{"compound": "rock-salt SnSe", "space_group": "Fm-3m", "method": "r2SCAN+rVV10", "formation energy [eV/atom]": -0.44, "lab value": "SnSe (Pnma): formation enthalpy -88.6 kJ/mol"}
{"compound": "BaGaBi2", "space_group": "C2/c", "method": "DFT (r2SCAN)", "elongation of the equilibrium shape": 1.51, "flatness of the equilibrium shape": 1.082, "share of the equilibrium shape on its main form of face [%]": 29, "mean surface energy of the equilibrium shape [J/m²]": 0.32, "formation energy of a 5 nm particle [eV per atom]": -0.490, "sphericity of the equilibrium shape": 0.90}
{"compound": "Ca3Al2O6", "space_group": "R-3", "system": "(3-1-21) facet", "method": "DFT (r2SCAN)", "surface energy [J/m2]": 1.22}
{"compound": "ScNi2Ga", "space_group": "Fm-3m", "system": "(110) surface", "method": "DFT (r2SCAN)", "remark": "on (110), with the saddle 0.15 eV below the gas", "barrier to splitting gaseous NH3 in r2SCAN [eV]": 0.00}
{"compound": "Co3Ga2Ge", "space_group": "Cmmm", "method": "DFT (r2SCAN)", "formation energy [eV/atom]": -0.10}
{"compound": "Y31MoAg32", "space_group": "Im-3m", "method": "DFT (r2SCAN)", "volume [Å³/atom]": 23.6}
{"compound": "perovskite TlCrO3", "system": "start: r²SCAN+U", "method": "DFT (r2SCAN+U)", "band gap of the r2SCAN+U run from which G0W0 starts [eV]": 0.44}
{"compound": "Tb2Ir2Pb", "space_group": "C2/c", "system": "(11-3) facet", "method": "DFT (r2SCAN)", "surface energy [J/m2]": 1.16}
{"compound": "Rb3GdBr6", "space_group": "C2/c", "method": "DFT (r2SCAN)", "volume [Å³/atom]": 38.2}
{"compound": "Nb2O3", "space_group": "C2/c", "method": "DFT (r2SCAN)", "shear modulus [GPa]": 113, "Young's modulus [GPa]": 292}
{"compound": "Mg16HfTi7O32", "space_group": "C2", "method": "r2SCANh", "calculated band gap with spin-orbit coupling [eV]": 4.95, "density [g/cm³]": 3.90, "energy above competing phases [meV/atom]": 13}
{"compound": "AgCuZnGeTe4", "space_group": "I-4", "method": "r2SCAN+rVV10", "bulk modulus [GPa]": 53}
{"compound": "Ca3CoRhO6", "space_group": "R-3c", "method": "DFT (r2SCAN)", "density [g/cm³]": 4.85, "energy above competing phases [meV/atom]": 53, "cohesive energy [eV/atom]": 5.31}
{"compound": "TbPdGe", "space_group": "Pnma", "method": "DFT (r2SCAN)", "remark": "4f moments left out", "magnetic moment [μB/atom]": 0.00}
{"compound": "Mg2VO4", "space_group": "I4_1/amd", "method": "r2SCAN+U", "bulk modulus [GPa]": 169}
{"compound": "TaW3B4", "space_group": "Pmm2", "method": "DFT (PBEsol)", "bulk modulus [GPa]": 345, "lab value": "Ta0.25W0.75B (alloy, Cmcm): bulk modulus 340 GPa (radial X-ray diffraction in a diamond-anvil cell)"}